DFT results

Formula, Space group, Case, Method, Remark, Calculated minimum vertical band gap [eV], experiment
orthorhombic LiAuTe, "Fddd, no. 70", -, PBE, -, 1.670, -
hexagonal MoSSe, "P-6m2, no. 187", "ε_biax = +3% in the (0001) plane, all other strains zero", vdW-DF-C09, -, 0.639, -
2H-SiC, "P63mc, no. 186", +1% isotropic strain within the (11-20) plane, GW (G₀W₀@PBE), -, 4.896, "unstrained SiC (3C, F-43m): smallest direct gap = 6.0 eV (298 K)"
Cd4ZnTe5, Imm2, -, HSE06@PBE, -, 1.430, "Cd4ZnTe5 (alloy, F-43m): band gap = 1.57 eV (300 K, optical transmission cut-on)"
ScSb3Se2Te4, -, "sheet, +1.2% uniaxial strain in its plane, at right angles to a shortest lattice vector", HSE06, -, 1.594, -
wurtzite BN, -, uniaxial strain ε = -1.5% along [0001], HSE06@PBE, -, 10.07, "BN (hexagonal (layered), P63/mmc): smallest direct gap = 6.42 eV (film, 300 K, photocurrent excitation spectroscopy)"
zinc-blende GaP, "F-43m, no. 216", -, HSE06, -, 2.532, "smallest direct gap = 2.78 eV (298 K, at zone centre)"
rhombohedral NaLiTaNbO6, "R3, no. 146", +2.4% isotropic strain within the (0001) plane, HSE06@PBE, -, 4.970, -
tetragonal SrAgOF, "P4/nmm, no. 129", under 2 GPa, HSE06@PBE, -, 1.605, -
GeSi3, P3m1, +2.4% biaxial strain in the (0001) plane, PBE0, "doubtful: the step to a band edge, which was taken from another method's bands, may not hold here", 1.609, -
tetragonal Rb2SnGeBr6, "P4/mmm, no. 123", in the Rb2SnGeI6 lattice, HSE06, -, 1.469, -
orthorhombic Ca2MgHgN2I2, "Cmm2, no. 35", -, MS2, -, 1.102, -
CdI2-type MgBr2, "P-3m1, no. 164", "ε_biax = +1% in the (0001) plane, all other strains zero", GW (G₀W₀@PBE), -, 6.288, unstrained MgBr2 (P-3m1): band gap = 8.2 eV
trigonal ScInAlN3, "P3m1, no. 156", -, GW (G₀W₀@PBE), -, 3.415, -
monoclinic LiNbO3, "C2/m, no. 12", -, rev-vdW-DF2, -, 3.618, "LiNbO3 (R3c): smallest direct gap = 3.8 eV (single crystal, optical absorption)"
trigonal W2S3Se, "P3m1, no. 156", -, r²SCAN, -, 1.568, -
orthorhombic W3MoO12, "Amm2, no. 38", "-3% strain along the [100] axis, no transverse cell relaxation", PBEsol, -, 0.330, -
rhombohedral Li2TaNbO6, "R3, no. 146", under 4 GPa, PBEsol0, -, 5.865, -
anti-Ruddlesden-Popper Ca4Sb2O, "I4/mmm, no. 139", -, HSE06, -, 1.915, -
trigonal GaB2N2P, "P3m1, no. 156", under 16 GPa, GW (G₀W₀@PBEsol), -, 2.008, -
Na3AsS4, P-421c, at 3 GPa, PBEsol, -, 1.132, -
monoclinic InGa3O6, "Cm, no. 8", "+2.4% strain along the [001] axis, no transverse cell relaxation", PBEsol, -, 1.474, "In0.5Ga1.5O3 (alloy, monoclinic beta-Ga2O3 type (dominant), C2/m): band gap = 4.55 eV (film)"
CuAu-ordered GaInP2, "P-4m2, no. 115", "ε_biax = +2.4% in the (001) plane, all other strains zero", PBEsol, -, 0.653, "unstrained Ga0.5In0.5P (alloy, F-43m): band gap = 1.9 eV (298 K, direct, random alloy (disordered Ga/In))"
dolomite CaMgC2O6, "R-3, no. 148", -, PBE0@PBE, -, 8.533, -